In experiments on GaAlO3 (alloy, R-3c), the band gap is 6.45 eV (film, XPS energy-loss onset). HSE06@PBE predicts that GaAlO$_3$ (R3c, #161) (-3% uniaxial strain parallel to [0001]) has a calculated VBM–CBM gap of 5.34 eV. In the lab, unstrained Te (P3221) shows a band gap of 0.33 eV (single crystal, 10 K, absorption edge fitted with exciton theory). r2SCAN meta-GGA predicts that trigonal Te (biaxial ε$_∥$ = -0.8%, (0001) plane) has a calculated VBM–CBM gap of 0.23 eV. HSE06 hybrid DFT gives BaHfTi$_2$O$_7$ (Imma, #74) (at 12 GPa) a calculated VBM–CBM gap of 4.22 eV. In the lab, RuS2 (Pa-3) shows a band gap of 1.4 eV (laurite, approximate value). HSE06@PBE gives pyrite-type RuS$_2$ a calculated VBM–CBM gap of 1.69 eV. When Si0.5Ge0.5 (alloy, amorphous) is measured, the optical gap is 1.45 eV (film, hydrogenated a-Si,Ge:H, about 50 at.% Ge, glow discharge, Tauc plot). DFT (PBE) predicts that wurtzite SiGe (P63mc) (+2.4% biaxial strain in the (10-10) plane) (remark: doubtful: the gap is so narrow that the bands may be crossed or inverted) has a calculated VBM–CBM gap of 0.12 eV. When LaSn3 (Pm-3m) is measured, the band gap is 0 eV (a metal, no gap). DFT-LDA predicts that L12 LaSn$_3$ has a calculated VBM–CBM gap of 0.00 eV. PBE+D3(BJ) gives aluminum trichloride (C2/m, No. 12) (+1% strain applied along the [010] axis) a calculated VBM–CBM gap of 5.15 eV. Experimentally, LaNbO4 (monoclinic fergusonite, C2/c) has a band gap of 4.35 eV (powder, UV-vis diffuse reflectance). DFT (PBEsol) predicts that LaNbO$_4$ (P$\bar{4}$m2, #115) has a calculated VBM–CBM gap of 1.35 eV. When CdTe (F-43m) is measured, the band gap is 1.4 eV (p-type electrode). B3LYP+D3(BJ) predicts that CdTe (+2.4% uniaxial strain parallel to [001]) has a calculated VBM–CBM gap of 1.83 eV. revPBE predicts that Ni$_3$PdGeSi$_3$ (Pm, #6) has a calculated VBM–CBM gap of 0.00 eV. Measurements on ZnO (phase not stated) find a band gap of 3.37 eV (intrinsic ZnO). SCAN gives ZnO (P42/mnm) a calculated VBM–CBM gap of 1.10 eV. In experiments on unstrained CdSe (α, P63mc), the band gap is 1.74 eV (298 K). PBEsol0 predicts that wurtzite CdSe (+2% uniaxial strain parallel to [0001]) has a calculated VBM–CBM gap of 1.85 eV.